First-principles data

Compound  Space group  Case  Functional  Remark  Highest zone-center phonon frequency [cm⁻¹]  measured
MoSi2-type OsAl2  -  -  DFT-r2SCAN  without LO-TO splitting  472  -
argutite (GeO2)  -  -  PET-MAD-S 1.6 (machine-learned potential)  without LO-TO splitting  842  highest zone-centre phonon = 873 cm⁻¹ (rutile-type, 300 K, micro-Raman spectroscopy)
6H-ZnS  -  -  Stillinger-Weber (force field)  without LO-TO splitting  474  ZnS (F-43m): highest zone-centre phonon = 277 cm⁻¹ (Raman scattering at room temperature)
Cd3S2Te  P3m1  -1% biaxial strain in the (0001) plane  DFT (LDA)  without LO-TO splitting  301  -
CoNi3Ge2Si2  Pm  -  PET-OMat-S (machine-learned potential)  without LO-TO splitting  392  -
1T-SnSe2  -  uniaxially strained by -2.25% along [1-100], zero transverse strain  PET-OMat-S+D3(BJ) (machine-learned potential)  without LO-TO splitting  251  -
cubic ordered Sn0.375Si0.625  P-43m  uniaxially strained by +2.4% along [111], zero transverse strain  DFT-PBEsol  without LO-TO splitting  414  -
NaLiSe  P4/nmm  -  PET-MAD-S 1.6+D3(BJ) (machine-learned potential)  without LO-TO splitting  377  -